Ag2Sn2SiGeSe8 in C2 by r²SCAN -> near-Fermi-level density of states (DOS, window half-width ≈ 0.4 eV) 0.362 states/eV per atom
ordered Cd0.4Zn0.6Se in I-4m2 by r²SCAN -> directionally averaged hole effective mass (harmonic mean) 0.274 mₑ
HfO2 (hafnium oxide) in Pa-3 by r²SCAN (remark: doubtful: two programs disagree under PBEsol) -> directionally averaged hole effective mass (harmonic mean) 1.256 mₑ
Pb7Se3Te4 in R-3m, +1.6% axial strain along [0001] at fixed cross-section by GGA-PBEsol -> directionally averaged hole effective mass (harmonic mean) 0.110 mₑ, strain-induced change in total energy 1.644 meV per atom, σ_uniaxial (tensile > 0) 1.077 GPa
USb2 (uranium antimonide) in P4/nmm, +1.5% axial strain along [100] at fixed cross-section by SevenNet-0 (machine-learned potential) -> strain-induced change in total energy 1.931 meV per atom, σ_uniaxial (tensile > 0) 1.508 GPa
ZrCrAl6 intermetallic in P4/mmm by PET-OMat-S (machine-learned potential) -> formation energy -0.3 eV atom⁻¹
C5FeO5 in C2/c by r2SCAN+rVV10 -> cell length a 11.45 Å, unit cell dimension b 6.611 Å, c lattice constant 9.019 Å, density 2.008 g/cm³, average nearest-neighbour interatomic distance 1.201 Å, cell angle beta (conventional cell) 108.4 deg; vs observed: a = 11.71, b = 6.8, c = 9.28 Å (X-ray diffraction, on the paper's own axes)
ordered Ba0.5Sr0.5O in P-6m2, +2% axial strain along [11-20] at fixed cross-section by GGA-PBEsol -> calculated band-gap energy 2.7 eV